{"compound": "KBa3Zn3Al2Si18", "space_group": "P23", "method": "r²SCAN", "V/N [Å³ per atom]": 21.4}
{"compound": "SrLaGaO₄", "space_group": "Cmcm", "system": "Hf(Ga)", "method": "a hydrogen-like model (on r2SCAN's band mass)", "remark": "a hydrogen-like estimate", "donor level below the CBM (HSE06) [eV]": 0.00, "HSE06 ionization energy of the deepest defect level, measured from the nearer band edge [eV]": 0.00}
{"compound": "delafossite CuGaO₂", "space_group": "R-3m", "method": "DD-r2SCANH with spin-orbit coupling", "computed E_gap [eV]": 2.90, "measured": "band gap = 2.55 eV (powder, optical absorption)"}
{"compound": "CoRhGe2", "space_group": "Pmc21", "method": "r²SCAN", "maximum local magnetic moment [μB]": 0.96, "saturation magnetization [T]": 0.00, "absolute DOS spin polarization at E_F [%]": 0.00, "ferromagnetic stabilization energy relative to the lowest competing magnetic order [meV per magnetic atom]": -22}
{"compound": "PrAg₃Se₃", "space_group": "P-31m", "method": "r2SCAN+rVV10", "ρ [g/cm³]": 6.86, "formation energy ΔE_cp relative to the most competing phases [meV per atom]": 40}
{"compound": "IrSiTe", "space_group": "Pbca", "system": "(001) surface", "method": "r²SCAN", "surface energy [J/m2]": 0.78}
{"compound": "LiBaCuSiTe₄", "space_group": "I-4", "method": "HSEsol", "computed E_g^dir [eV]": 1.23, "computed band gap including spin-orbit coupling [eV]": 1.23, "ρ [g/cm³]": 5.19, "formation energy ΔE_cp relative to the most competing phases [meV per atom]": 22}
{"compound": "Pt₁₀Au₃Zn₃", "space_group": "P4/mmm", "system": "(001) surface", "method": "RPBE", "RPBE ΔE_ads(*H) [eV]": 0.07, "RPBE ΔE_ads(*S) [eV]": -0.21, "hydrogen adsorption energy minus sulfur adsorption energy calculated with the RPBE functional [eV]": 0.28}
{"compound": "Y2Ru2In", "space_group": "P4/mbm", "system": "(201) surface", "method": "RPBE", "RPBE ΔE_ads(*N) [eV]": -1.20}
{"compound": "Cs₂MgO₂", "space_group": "Ibam", "method": "r²SCAN", "total magnetic moment per atom [Bohr magnetons per atom]": 0.00}
{"compound": "Fr₂O", "space_group": "R-3m", "method": "r2SCAN+rVV10", "modulus of rigidity (G) [GPa]": 7, "elastic modulus (E) [GPa]": 18}
{"compound": "NaLaVO4", "space_group": "P4/nmm", "method": "r²SCAN", "maximum local magnetic moment [μB]": 0.66, "saturation magnetization [T]": 0.00, "ferromagnetic stabilization energy relative to the lowest competing magnetic order [meV per magnetic atom]": -68}
{"compound": "BaPdCd₂", "space_group": "Cmcm", "method": "r²SCAN", "modulus of rigidity (G) [GPa]": 20, "elastic modulus (E) [GPa]": 51}
{"compound": "Na₆(BO₄)(BO₃)", "space_group": "P-1", "system": "(001) surface", "method": "r²SCAN", "remark": "perhaps lowered by a distortion", "surface energy [J/m2]": 0.54}
{"compound": "ZrWMo", "space_group": "Imma", "system": "(103) surface", "method": "GGA-PBEsol", "surface energy [J/m2]": 3.01}
{"compound": "Sr₁₃Nd₃Al₈Ta₈O₄₈", "space_group": "P1", "method": "r²SCAN", "V/N [Å³ per atom]": 11.8}
{"compound": "Sc₆FePd₂", "space_group": "P-62m", "method": "r²SCAN", "V/N [Å³ per atom]": 20.2}
{"compound": "WNiP₆", "space_group": "C2/m", "method": "a learned potential, on a structure that the potential relaxed and DFT didn't", "MLIP-relaxed volume (no DFT relaxation) [Å³ per atom]": 16.14, "E_f (MLIP energy and geometry, not DFT-relaxed) [eV per atom]": -0.109, "machine-learned force field energy above the hull of competing phases (MLFF-optimised geometry, not optimised by DFT) [meV per atom]": 234}
{"compound": "TiTaCo", "space_group": "I4mm", "method": "GGA-PBEsol", "computed E_gap [eV]": 0.00}
{"compound": "MgIn₄Te₄", "space_group": "R-3m", "method": "r2SCAN+rVV10", "modulus of rigidity (G) [GPa]": 14, "elastic modulus (E) [GPa]": 35}
{"compound": "KNaPbPt₂Ir₄B₇N₇Te₁₂", "space_group": "P1", "method": "r2SCAN+rVV10", "V/N [Å³ per atom]": 21.5}
{"compound": "Hf₃Pt₁₂In", "space_group": "P4/mmm", "method": "r²SCAN", "total magnetic moment per atom [Bohr magnetons per atom]": 0.00}
{"compound": "Li2MgSiS4", "space_group": "Pmn21", "method": "HSE06", "computed E_g^dir [eV]": 4.49}
{"compound": "Sc5BiSb4", "space_group": "I4/m", "system": "interstitial H", "method": "r2SCAN+rVV10", "binding energy for single-H insertion [eV]": -1.00, "ΔV_rel(H_i) [Å³]": 2.3, "net cell magnetic moment change ΔM for one added H atom [μB]": 0.00}
{"compound": "Na₇TlCl₈", "space_group": "R-3m", "method": "r2SCAN+rVV10", "ρ [g/cm³]": 2.97, "formation energy ΔE_cp relative to the most competing phases [meV per atom]": 10, "E_coh per atom [eV per atom]": 3.32}
{"compound": "Sr₂Si₅N₈", "space_group": "Pmn2₁", "method": "r²SCAN", "V/N [Å³ per atom]": 12.1}
{"compound": "CrW₅O₁₈", "space_group": "P2₁", "method": "r²SCAN", "total magnetic moment per atom [Bohr magnetons per atom]": 0.00}
{"compound": "Hf₃Be₅Tl", "space_group": "R-3m", "method": "r2SCAN+rVV10", "B_0 [GPa]": 105}
{"compound": "ottemannite Sn₂S₃", "method": "r2SCAN+rVV10", "total magnetic moment per atom [Bohr magnetons per atom]": 0.00}
{"compound": "BeRh₂O₄", "space_group": "Pnma", "system": "(011) surface", "method": "r²SCAN", "remark": "may be polar", "surface energy [J/m2]": 1.99}
{"compound": "CsNb₅O₁₃", "space_group": "P2₁/m", "method": "r²SCAN", "ρ [g/cm³]": 4.43, "formation energy ΔE_cp relative to the most competing phases [meV per atom]": 37, "E_coh per atom [eV per atom]": 6.50}
{"compound": "wurtzite AlN", "space_group": "P63mc", "method": "GW (G0W0@r2SCAN)", "computed E_gap [eV]": 6.37, "measured": "band gap = 6.2 eV (2H, 300 K)"}